| Crystal | Symmetry | Case | expt. | Method | Remark | Result |
|---|---|---|---|---|---|---|
| MgPt5Si | P4/mmm | (113) surface | - | r²SCAN | - | work function φ 5.1 eV |
| pyrochlore Lu2V2O7 | - | - | ordered moment 0.97 μB (powder, for V, 5 K, SQUID saturation moment per V), saturation moment per atom 0.169 μB (pyrochlore, 4.2 K) | r²SCAN+U+rVV10 | - | maximum atomic magnetic moment μ_max 0.83 Bohr magnetons; magnetization 0.19 T; energy of the lowest non-ferromagnetic order relative to the ferromagnetic state 6 meV per magnetic atom |
| rhombohedral thallium zirconium iodide Tl2ZrI6(0001) surface | R-3, #148 | - | - | band alignment in G0W0 (on r²SCAN's bands) | - | E_vac − E_VBM at the G0W0 level 7.28 eV; electron affinity χ of the lowest-energy surface from G_0W_0 4.14 eV |
| CrB-type calcium monosilicide(010) surface | - | - | - | RPBE | - | RPBE adsorption energy of N -0.43 eV |
| tetragonal GeSe2 (germanium(IV) selenide) | P42/nmc, #137 | - | - | r²SCAN+rVV10 | - | bulk modulus 32 GPa |
| tetragonal copper cadmium gallium telluride CuCd2GaTe4 | I-4, #82 | - | - | the study of doping limits (r²SCAN+rVV10, against HSE06's band edges) | - | p-type doping limit relative to the valence band maximum 0.08 eV; n-type doping limit below the CBM 0.50 eV |
| cubic Na-Ba-Ag compound Na23Ba6Ag(111) surface | Fm-3m, #225 | - | - | r²SCAN | - | specific surface energy 0.3 J/m2 |
| rhombohedral RaSr7Al12O24Se2(02-21) surface | R3m, #160 | - | - | r²SCAN | may be polar | specific surface energy 1.3 J/m2 |
| hexagonal SiP (silicon monophosphide) | P63/mmc, #194 | - | SiP (Cmc21): volume 20.64 Å³/atom (293 K, diffraction) | r²SCAN+rVV10 | - | volume per atom 21 Å³/atom |
| monoclinic Gd12Ta3PO28 | C2/m, #12 | - | - | r²SCAN | - | volume per atom 13 Å³/atom |
| As2Se2S | C2/m | (102) surface | - | r²SCAN+rVV10 | - | specific surface energy 0.2 J/m2 |
| α-elemental boron | R-3m, #166 | - | B (phase not stated): density 2.33 g/cm³ (293 K), cohesive energy 562.7 kJ/mol (atomisation enthalpy at 298 K) | r²SCAN | - | mass per unit volume 2.48 g/cm^3; energy relative to competing phases 0 meV atom⁻¹; energy of cohesion 6.19 eV atom⁻¹ |
| trigonal MgZnTeSe | P3m1, #156 | - | - | py-sc-fermi, on r²SCAN's energies with HSE06's band edges | - | log₁₀ of the hole density p (cm⁻³) at 300 K 16.3 |
| orthorhombic rubidium silver tin selenide Rb2Ag2SnSe4 | C222, #21 | - | - | r²SCAN+rVV10 | - | ΔHf -0.7 eV atom⁻¹ |
| double perovskite Ba2CaMoO6 | - | - | - | r²SCAN+rVV10 | - | mass per unit volume 5.76 g/cm^3; energy relative to competing phases -49 meV atom⁻¹; energy of cohesion 5.99 eV atom⁻¹ |
| β-molybdenum monoboride | - | - | MoB (I41/amd): bulk modulus 311 GPa (powder, angle-dispersive X-ray diffraction in a diamond anvil cell) | r²SCAN+rVV10 | - | bulk modulus 329 GPa |